crystal, symmetry, system, theory, remark, volume [Å³ per atom], measured
manganese telluride (MnTe), Cmcm, -1% uniaxial strain along [010], MACE-MPA-0 (machine-learned potential), doubtful: it relaxed to a cell whose proportions differ from the given one's by over 8%, 24, unstrained MnTe (P63/mmc): volume = 26.62 Å³/atom (diffraction)
SnSiGe₂O₈, C2/c, -, DFT (r2SCAN), -, 10, -
Ta₄C₅, I4/m, -2% biaxial strain in the (001) plane, SevenNet-l3i5 (machine-learned potential), -, 12, -
GeSi₂, P3̄m1, +3.6% biaxial strain in the (0001) plane, GFN1-xTB (tight binding), -, 24, -
Ca₂TeSe, P4/mmm, -, DFT-PBEsol, -, 28, -
RhPd, P4/mmm, -, MACE-MPA-0 (machine-learned potential), -, 15, -
NbTaSi₂, P4/mmm, -, DFT-PBE, -, 17, -
strontium cerate (SrCeO₃), P3m1, -3% biaxial strain in the (0001) plane, MACE-MPA-0 (machine-learned potential), -, 15, -
NbNiAl₂, I4̄m2, +1% uniaxial strain along [100], DFT-PBE, -, 15, -
Ga₃V₃N₈, P6̄, -, PET-OMAD-S (machine-learned potential), -, 13, -
D022 TaAl3, I4/mmm, at 16 GPa, vdW-DF-C09, -, 14, "TaAl3 (I4/mmm) at ambient pressure: volume = 15.75 Å³/atom (293 K, diffraction)"
LaPt5, P6/mmm, +3% biaxial strain in the (0001) plane, SevenNet-l3i5 (machine-learned potential), -, 20, unstrained LaPt5 (P6/mmm): volume = 18.42 Å³/atom (diffraction)
tau-Ta₂Co₂₁B₆, -, -, SevenNet-0 (machine-learned potential), -, 10, -
Sb₄SeTe₅, C2/m, -, PW91, -, 33, -
Ge₉Si, R3m, -, DFT-PBE, -, 24, -
HfZr₂N₃, P2₁/m, -, MACE-MPA-0 (machine-learned potential), -, 12, -
2H-tungsten ditelluride, P6₃/mmc, -, DFT (LDA), -, 24, -
rock-salt LaTe, Fm-3m, -, DFT-PBE, -, 34, volume = 32.91 Å³/atom (diffraction)
WMoO₆, Cmm2, at 6 GPa, PET-OMAD-S (machine-learned potential), -, 13, -
W₃Ag, Cmmm, -, DFT-PBEsol, -, 16, -
NiAs-type molybdenum mononitride, -, +1.5% uniaxial strain along [1-100], DFT-PBEsol, -, 10, unstrained MoN (P63mc): volume = 10.01 Å³/atom (diffraction)
Ag2InGaTe4, C2, -, SevenNet-l3i5 (machine-learned potential), -, 33, -
Ir₂NiCuAl₄, Cmmm, +2.4% uniaxial strain along [010], DFT-PBE, -, 13, -
MoReS₂Se₂, Cm, -, PBE+D3(BJ), -, 18, -
AlB₇N₈, Cm, +1% biaxial strain in the (001) plane, CHGNet 0.3.0 (machine-learned potential), -, 7, -
CuMg, Pm3̄m, -, AM05, -, 15, -
GeSi₅C₅Sn, Cm, -, DFT-PBE, -, 13, -
In₂ScAlO₆, Cm, -2% uniaxial strain along [100], DFT-PBE, -, 12, -
HgZn₄Te₅, I4̄m2, -, DFT-PBEsol, -, 29, -
GaIn₂N₃, P3m1, -, RPBE, -, 15, -
WTeO₆, I4/m, -, PET-OMat-S (machine-learned potential), -, 14, -
L10 FeNi, P4/mmm, -, DFT-PBEsol, -, 11, volume = 11.49 Å³/atom (diffraction)